With PBEsol, we obtain for KZn2BO3Cl2 in R32 (+0.8% biaxial strain in the (0001) plane) a volume of 20 Å³/atom.
Experimentally, unstrained Te (P3121) has a volume of 34.00 Å³/atom (diffraction). With PBE+D3(BJ), we obtain for Te-I (-4.5% strain applied along the [1-100] axis) a volume of 31 Å³/atom.
Calculations on WMoS₄ in P-3m1, trigonal with GFN1-xTB (tight binding) yield a volume of 17 Å³/atom.
With SevenNet-0 (machine-learned potential), we obtain for Ge₂HfN₄ in Cc, monoclinic (+0.5% isotropic strain within the (100) plane) a volume of 12 Å³/atom.
Calculations on Ge₅SiN₈ in I-4, tetragonal with PET-OMat-S (machine-learned potential) yield a volume of 11 Å³/atom.
With LDA, we obtain for SnZnSeTe in R3m, rhombohedral a volume of 24 Å³/atom.
With PET-OMat-S (machine-learned potential), we obtain for ruthenarsenite (RuAs) (-3% strain applied along the [001] axis) a volume of 16 Å³/atom.
Calculations on Cd₂HgTe₃ in I-4m2, tetragonal (-2.4% isotropic strain within the (001) plane) with WC yield a volume of 33 Å³/atom.
With GFN1-xTB (tight binding), we obtain for Si₂GeN₄ in P2₁/m, monoclinic (-2% strain applied along the [010] axis) a volume of 12 Å³/atom.
When unstrained PtSe2 (P-3m1) is measured, the volume is 20.18 Å³/atom (diffraction). With r²SCAN+D3(BJ)-ATM, we obtain for 1T-PtSe₂ (-2.4% strain applied along the [1-100] axis) (remark: doubtful: it relaxed to a cell whose proportions differ from the given one's by over 8%) a volume of 22 Å³/atom.
In experiments on Cu (Fm-3m), the volume is 11.49 Å³/atom (180 K, diffraction). With SevenNet-0 (machine-learned potential), we obtain for fcc Cu a volume of 12 Å³/atom.
Calculations on LaSc₆AlN₈ in Pmm2, orthorhombic with PBE yield a volume of 12 Å³/atom.
With LDA, we obtain for RuAgO3 in Fd-3m (+1% uniaxial strain along [111]) a volume of 12 Å³/atom.
Calculations on zincblende AlP in F-43m, cubic with r2SCAN yield a volume of 21 Å³/atom.
When Ca3SnO (Pm-3m) is measured, the volume is 22.59 Å³/atom (diffraction). Calculations on antiperovskite Ca3SnO in Pm-3m with r2SCAN yield a volume of 22 Å³/atom.
With Stillinger-Weber (force field), we obtain for Hg₆S₂SeTe₃ in Cm, monoclinic (+2% isotropic strain within the (001) plane) a volume of 30 Å³/atom.